{"formula": "α-magnesium orthosilicate", "xc": "RPBE", "K0 [GPa]": 109, "experiment": "bulk modulus 129 GPa (olivine, 298 K)"}
{"formula": "D022 VNi3", "xc": "rev-vdW-DF2", "mean atomic volume [Å3/atom]": 11, "experiment": "volume 11.14 Å³/atom (diffraction)"}
{"formula": "RTP (rubidium titanyl phosphate)", "xc": "BLYP", "G (polycrystalline average) [GPa]": 44.1, "Young's modulus (isotropic average) [GPa]": 110, "Poisson coefficient ν in the isotropic approximation": 0.249, "elastic tensor component C11 [GPa]": 129, "elastic tensor component C12 [GPa]": 39.9, "elastic tensor component C13 [GPa]": 42.9}
{"formula": "L12 ThRh3", "xc": "vdW-DF-cx", "unit-cell parameter a [Å]": 4.081, "experiment": "a = 4.146 Å (diffraction)"}
{"formula": "double perovskite lanthanum magnesium titanate", "xc": "SCAN", "unit-cell parameter a [Å]": 5.545, "unit cell dimension b [Å]": 5.571, "c-axis length [Å]": 9.603, "β [deg]": 125.19, "experiment": "a = 5.564 Å (powder XRD, on the paper's own axes)"}
{"formula": "CoPt3", "sg": "Pm-3m", "xc": "r²SCANh", "elastic tensor component C33 [GPa]": 329, "elastic tensor component C44 [GPa]": 119, "elastic tensor component C66 [GPa]": 119, "experiment": "C44 102 GPa (L12 ordered (Cu3Au type), single crystal, 300 K, inelastic neutron scattering)"}
{"formula": "α-copper indium diselenide", "xc": "DFT (LDA)", "unit-cell parameter a [Å]": 5.701, "c-axis length [Å]": 11.466, "experiment": "a = 5.78, c = 11.6 Å (chalcopyrite)"}
{"formula": "ZrTe3O8", "sg": "No. 206", "xc": "r²SCAN+D3", "mean atomic volume [Å3/atom]": 15, "experiment": "volume 15.06 Å³/atom (293 K, diffraction)"}
{"formula": "Mn3O4", "sg": "I41/amd", "xc": "PBE+D3, under hydrostatic pressure", "remark": "D3 may have made this false", "K0 [GPa]": 123, "experiment": "bulk modulus 134 GPa (tetragonal spinel, powder, high-pressure XRD)"}
{"formula": "Na2Ga2GeS6", "sg": "No. 43", "xc": "PBE+D3", "formation energy per atom [eV/atom]": -0.9}
{"formula": "iseite (Mn2Mo3O8)", "xc": "DFT (r2SCAN)", "E_coh [eV/atom]": 5.65}
{"formula": "zinc-blende mercuric selenide", "sg": "No. 216", "xc": "PET-MAD (a learned potential that was trained on r²SCAN), at its own relaxed structure and not DFT's", "mean atomic volume [Å3/atom]": 30, "experiment": "volume 27.98 Å³/atom (diffraction)"}
{"formula": "FeB-type thorium monosilicide", "xc": "PBE0", "unit-cell parameter a [Å]": 7.907, "unit cell dimension b [Å]": 4.145, "c-axis length [Å]": 5.908, "experiment": "a = 7.88, b = 4.15, c = 5.89 Å (diffraction, on the paper's own axes)"}
{"formula": "Tl2CeP2S7", "sg": "No. 14", "xc": "vdW-DF3-opt2", "mean atomic volume [Å3/atom]": 25, "experiment": "volume 25.06 Å³/atom (175 K, diffraction)"}
{"formula": "chalcopyrite copper gallium disulfide", "sg": "No. 122", "xc": "DFT (r2SCAN)", "calculated smallest valence-to-conduction band separation at the same k-point [eV]": 1.23, "experiment": "band gap 2.4 eV (chalcopyrite, direct)"}
{"formula": "YCu2", "sg": "No. 74", "xc": "revPBE+D3", "unit-cell parameter a [Å]": 4.221, "unit cell dimension b [Å]": 6.613, "c-axis length [Å]": 7.227, "experiment": "a = 4.308, b = 6.891, c = 7.303 Å (diffraction, on the paper's own axes)"}